Computed values

crystal & symmetry & system & theory & calculated E$_{gap}$ [eV] & lab value \\
\hline
CuScS$_{2}$ & P3m1, no. 156 & - & PBEsol & 0.76 & band gap = 1.8 eV (optical absorption) \\
ZrSnO4 & P2/c & - & HSE06 & 5.29 & - \\
P2Te3 & R-3m & - & HSE06 & 0.17 & - \\
Ag4TeO5 & C2/c & - & an optimally tuned hybrid with spin-orbit coupling & 1.91 & - \\
beta-PtO2 & Pnnm & - & r2SCAN & 0.84 & PtO2 (P-3m1): band gap = 1.8 eV (nanostructure, quoted from Jin et al.) \\
Zn$_{4}$Cr$_{3}$Mo(P$_{2}$O$_{7}$)$_{4}$ & P1, no. 1 & - & r2SCAN+U & 2.49 & - \\
Zn$_{8}$Ge$_{8}$WTe$_{7}$O$_{48}$ & P312, no. 149 & - & r2SCANh & 3.96 & - \\
Sn2SeS & Pmc21 & - & G0W0 with spin-orbit coupling & 1.09 & - \\
h-boron nitride & P6$_{3}$/mmc, no. 194 & - & HSE06 & 5.54 & band gap = 6.0 eV (hexagonal, direct) \\
Cd2ZnTe3 & Cc & - & DD-RSH-CAM with spin-orbit coupling & 1.89 & - \\
Au$_{8}$NbO$_{4}$(AsO$_{4}$)$_{7}$ & C2, no. 5 & - & HSE06 & 3.56 & - \\
Sr$_{15}$PdGe$_{16}$O$_{48}$ & Imm2, no. 44 & - & r2SCANh & 1.83 & - \\
YAM (YAM) & - & - & HSE06 & 6.04 & - \\
Pb$_{2}$Ti$_{3}$O$_{8}$ & C2/m, no. 12 & - & HSE06+D3 & 2.83 & - \\
TiAl3-type TaGa$_{3}$ & - & - & LDA & 0.00 & - \\
Zr3WN6 & Iba2 & - & r2SCAN & 1.74 & - \\
Rh$_{3}$Ge$_{7}$ & Im-3m, no. 229 & - & r2SCAN & 0.00 & - \\
CrAl6 & Cmcm & - & revTPSS & 0.00 & - \\
Na$_{3}$Mg$_{2}$F$_{7}$ & I4/mmm, no. 139 & - & HSE06 & 8.28 & - \\
Ba$_{16}$FeGe$_{15}$Si$_{16}$ & R3, no. 146 & - & r2SCANh & 0.48 & - \\
CuTaO$_{3}$ & C2/m, no. 12 & - & r2SCAN0 & 3.93 & CuTaO3 (R-3c): band gap = 2.23 eV (powder, diffuse reflectance) \\
ordered Bi$_{2}$Se$_{0.5}$S$_{2.5}$ & C2/m, no. 12 & - & r2SCAN+rVV10 & 0.72 & - \\
tau-Ni$_{23}$B$_{6}$ & - & - & r2SCAN & 0.00 & - \\
B20 osmium monosilicide & - & - & HSE06 & 1.14 & band gap = 0.34 eV (direct) \\
KTlGeTe$_{5}$ & I4/mcm, no. 140 & - & r2SCAN+rVV10 & 0.00 & - \\
Al2CO & R-3m & - & HSE06 with spin-orbit coupling & 1.76 & - \\
CuGe$_{2}$P$_{3}$ & Cc, no. 9 & - & an optimally tuned hybrid with spin-orbit coupling & 0.49 & CuGe2P3 (phase not stated): band gap = 0.9 eV (298 K) \\
Zn$_{2}$GaO$_{2}$N & Cmc2$_{1}$, no. 36 & - & HSE06 & 2.36 & - \\
ordered Hg$_{0.125}$Zn$_{0.875}$TiN$_{2}$ & P1, no. 1 & start: r²SCAN & GW (G0W0@r2SCAN) & 3.41 & - \\
SrAu$_{2}$SiSe$_{4}$ & C222$_{1}$, no. 20 & - & HSE06 & 1.34 & - \\
NaCa$_{3}$Al$_{5}$SiO$_{13}$ & P1, no. 1 & - & HSE06 & 5.14 & - \\
Al2SbP & P-4m2 & - & HSE06 & 1.23 & - \\